DFT results

Crystal	Space group	System	measured	Method	Result
IrY2O6	P4_2/mnm	-	-	r²SCAN	shear modulus 61 GPa; Young's modulus 164 GPa
Lu3ScAl8	R3m	-	-	r²SCAN	spin polarisation of the current, negative for the minority spin 0.00 %; lowest plasma frequency of any direction 3.99 eV; highest plasma frequency of any direction 4.13 eV; resistivity times mean free path 14.8 10⁻¹⁶ Ω m²; resistivity times mean free path, along the best axis 14.5 10⁻¹⁶ Ω m²; resistivity times mean free path, along the worst axis 15.5 10⁻¹⁶ Ω m²
Ba2CoSbO6	P-6m2	-	-	r2SCAN+U	net magnetic moment 0.0 μB per atom
MgCuLiSiS4	P2_1	-	-	r²SCAN	bulk modulus 60 GPa
WHfBaKO5N	Imm2	-	-	TASK	theoretical excess of the least direct gap over the band gap in TASK 0.00 eV
Au3La3Sb4	I-43d	-	-	r²SCAN	bulk modulus 78 GPa
delafossite AlAuO2	R-3m	-	-	r²SCAN	formation energy -2.1 eV per atom
NbCsTeO6	P312	-	-	G0W0 with spin-orbit coupling	theoretical band gap 4.3 eV
Ga2Cu9Pd4Ir	Cmmm	-	-	r²SCAN	formation energy -0.2 eV per atom
Mg10Mn3O16	C2/m	-	-	r2SCANh	largest atomic moment 2.59 μB; magnetisation 0.00 T; lead of parallel spins over the best other order -2 meV per magnetic atom
Bi3CuGe5MoO18	P1	-	-	r2SCANh	volume 16 Å³ per atom
Ir6Zr2B(111)	Fm-3m	-	-	r²SCAN	work function 5.2 eV
Zr8Si2C7	P-3m1	(01-16) surface	-	r²SCAN	work function 4.1 eV
Cu2Se	Pnma	without spin polarization	Cu2Se (F-43m): volume = 16.60 Å³/atom (diffraction)	r²SCAN	volume 16 Å³ per atom
SnCo2Ti2Te	P-4m2	-	-	HSE06	theoretical band gap 1.3 eV
CaGe2As2	R-3m	-	-	r2SCAN+rVV10	volume 22 Å³ per atom
FeMn2SbO6(111)	P2_1/c	-	-	r2SCAN+U	surface energy 1.3 J/m²
Cd2Mg2TeS3	Pmn2_1	lithium substitutional on magnesium	-	the study of a defect (r2SCAN+rVV10, against HSE06's band edges, with one trapped carrier's self-interaction removed)	defect's formation energy in mid-gap, under the growth that favours it 0.31 eV
Ag2MgSnS4	I-4	-	-	HSE06	complexity factor of the holes in HSE06 1.1; hole mass in HSE06, in the lightest direction 0.76 mₑ; hole mass in HSE06, in the heaviest direction 1.40 mₑ; least vertical distance from the holes' band to the next, near its edge, in HSE06 0.16 eV; assured complexity factor of the holes in HSE06 1.1; assured density-of-states mass of the holes in HSE06 1.15 mₑ
tetragonal Na3SbS4(100)	P-42_1c	-	-	r²SCAN	surface energy 0.3 J/m²
K15N16O16ClF32	Cm	-	-	r2SCANh	volume 16 Å³ per atom
VAsO3	Pnma	-	-	r2SCAN+U	bulk modulus 156 GPa
CuCaSrO2I2	P4nc	-	-	r2SCAN+U+rVV10	volume 23 Å³ per atom
AlAuAg2	F-43m	-	-	r²SCAN	formation energy -0.1 eV per atom